First-principles data

Q: What does PBE give for rhombohedral HgPbSTe (space group R3m, No. 160)?
A: The volume is 36 Å³ per atom.

Task: estimate the GFN1-xTB (tight binding) result for rhombohedral Ag₂I₃ (space group R-3c, No. 167) (pressure: 1.5 GPa).
Answer: volume 31 Å³ per atom

Q: What does r²SCAN give for orthorhombic platinum monogermanide?
A: The volume is 16 Å³ per atom.
In the lab, it shows a volume of 16.14 Å³/atom (diffraction).

Q: What does PBE give for double perovskite AgCs₂AsCl₆ (-1.2% uniaxial strain parallel to [001])?
A: The volume is 29 Å³ per atom.